DFT results

According to PET-OMAD-S (machine-learned potential), orthorhombic NbTaO₅ (Pmm2, no. 25) has a volume per atom of 13.8 A^3/atom.
According to DFT (LDA), orthorhombic MoV₃Ti₄N₄ (Pmm2, no. 25) ((010)-plane biaxial strain: -3%) has a density of states N(E) averaged over approximately EF ± 0.4 eV of 0.608 states/eV per atom.
At the DFT-PBE level, rhombohedral In₅P₄As (R3m, no. 160) ((0001)-plane biaxial strain: +1.5%) shows a (0001) out-of-plane strain of -0.815 %.
At the DFT-PBEsol level, a 2D form of MoTiSe₃Te shows a mean distance to the closest neighbouring atom of 2.555 Å, a thickness excluding van der Waals radii of 3.525 Å, a lattice constant a of 3.375 Å, a lattice parameter b of 5.909 Å and an average nearest-neighbor distance at the 6-coordinate Ti site of 2.578 Å.
According to DFT-PBEsol, Ba2ZrTiO6 (P4/mmm) has a calculated lowest direct band-gap energy E_dir of 2.007 eV.
At the rev-vdW-DF2 level, hexagonal lead sulphide (P6₃mc, no. 186) (remark: without LO-TO splitting) shows an ω_max(Γ) of 237 1/cm. Experiment gives PbS (Fm-3m) a highest zone-centre phonon of 65.04 cm⁻¹ (300 K, zone-centre TO phonon).
According to DFT (LDA), orthorhombic Au₂MgSiS₄ (Pmn2₁, no. 31) has a volume per atom of 20.1 A^3/atom.
At the DFT-r2SCAN level, orthorhombic TiHfSr₂O₆ (Pmm2, no. 25) ((001)-plane biaxial strain: +3%) shows a longest Sr–neighbour distance in the first coordination sphere of 2.991 Å and a (001) out-of-plane strain of -1.680 %.
At the DFT-PBEsol level, TiP2S6 (Fdd2) (remark: doubtful) shows an electron band mass of 2.10 m_0.
At the DFT-PBEsol level, monoclinic Co₅Ru (C2/m, no. 12) ((100) biaxial strain, ε∥ = -3%, ε⊥ = 0) shows a total magnetic moment per atom of 1.02 μB/atom.
At the WC level, orthorhombic HfSi₂O₆ (C222, no. 21) shows an electron band mass of 0.57 m_0.
According to EAM (force field), tetragonal AlNi₆Co (P4/mmm, no. 123) has a volume per atom of 11.5 A^3/atom.
According to DFT-PBEsol, cubic BST 50/50 (Fm3̄m, no. 225) has a formation energy per atom of -3.24 eV atom⁻¹.
According to DFT-PBE, Nb2ZrN3 (P-3m1) has a volume per atom of 11.1 A^3/atom.
According to DFT-PBE, hexagonal ReWSe₄ (P6̄m2, no. 187) has a total magnetic moment per atom of 0.05 μB/atom.
According to DFT-PBEsol, orthorhombic TaTiSi₄ (Amm2, no. 38) has a longest Ta–neighbour distance in the first coordination sphere of 2.921 Å.
According to CHGNet 0.3.0 (machine-learned potential), tetragonal VHfO₄ (P4̄m2, no. 115) (at 3 gigapascals) has a volume per atom of 10.6 A^3/atom.
At the PBE+U level, rhombohedral Cr₃SbO₇ (R3m, no. 160) shows a formation energy per atom of -1.89 eV atom⁻¹.
According to DFT-PBEsol, Li3Fe3TeO8 (R-3m) (+0.8% uniaxial strain along [0001]) has a ⟨ε⊥⟩ of -0.094 %.
At the DFT-PBE level, tetragonal CdPbF₄ (P4/mmm, no. 123) (+1.5% strain applied along the [110] axis) shows a ⟨ε⊥⟩ of -0.427 %.
At the DFT-PBE level, GaYN2 (P3m1) shows a ρ of 5.134 g/cm³, a mean distance to the closest neighbouring atom of 2.057 Å, a lattice constant a of 3.530 Å, a c-axis lattice parameter of 16.78 Å and an average nearest-neighbor distance at the 4-coordinate Y site of 2.218 Å.
At the DFT-r2SCAN level, orthorhombic Be₃HgS₂Se₂ (Pmm2, no. 25) ((010)-plane biaxial strain: -2%) (remark: doubtful) shows a directionally averaged hole effective mass (harmonic mean) of 0.670 m_0.
At the DFT-r2SCAN level, monoclinic SnSi₂Ge₃ (Cm, no. 8) (Imm2-ordered) shows a volume per atom of 23.5 A^3/atom.
At the MACE-MPA-0 (machine-learned potential) level, orthorhombic Ga₅AsSb₄ (Imm2, no. 44) (-0.75% strain applied along the [100] axis) shows an E(ε) − E(0) of 0.344 meV atom⁻¹ and a stress along the uniaxial loading direction (positive for tension) of -0.516 GPa.
At the DFT-PBEsol level, rhombohedral AlGaPSb (R3m, no. 160) shows a directionally averaged hole effective mass (harmonic mean) of 0.147 m_0, an isotropic shear modulus μ (Hill approximation) of 37.65 GPa, an aggregate Young's modulus Y (VRH) of 94.99 GPa, an elastic stiffness coefficient c11 of 124.1 GPa and an elastic stiffness coefficient c12 of 41.04 GPa.
According to DFT-PBE, trigonal TlKCl₂ (P3̄m1, no. 164) (at the lattice parameters of KTlBr₂) (remark: without LO-TO splitting) has an ω_max(Γ) of 142 1/cm.
At the DFT-PBE level, MgZnO2 (R3m) shows a lowest zone-centre optic mode frequency (negative when imaginary) of 119.0 1/cm and a relative permittivity εr (electronic contribution, averaged over directions) of 3.829.
According to DFT-PBEsol, MnBi2Se4 (C2/m) (-1% biaxial strain in the (001) plane) has a volume per atom of 25.2 A^3/atom.
According to DFT-PBEsol, tetragonal ScH₂F (P4/mmm, no. 123) has a calculated VBM–CBM gap of 2.02 eV.
According to DFT (LDA), tetragonal lead zirconate titanate 50/50 (P4/mmm, no. 123) has an electron band mass of 0.27 m_0.
According to DFT-PBEsol, orthorhombic Bi₂In₂Pd₃Co₃ (Pmm2, no. 25) has a volume per atom of 17.7 A^3/atom.
At the DFT-PBE level, rhombohedral MoV₂NbS₆ (R3, no. 146) ((0001)-plane biaxial strain: +0.5%) shows a density of states N(E) averaged over approximately EF ± 0.2 eV of 0.616 states/eV per atom, an electron spin polarization in an energy window around EF of 18.41 % and a highest spin moment of any atom of 0.796 Bohr magnetons.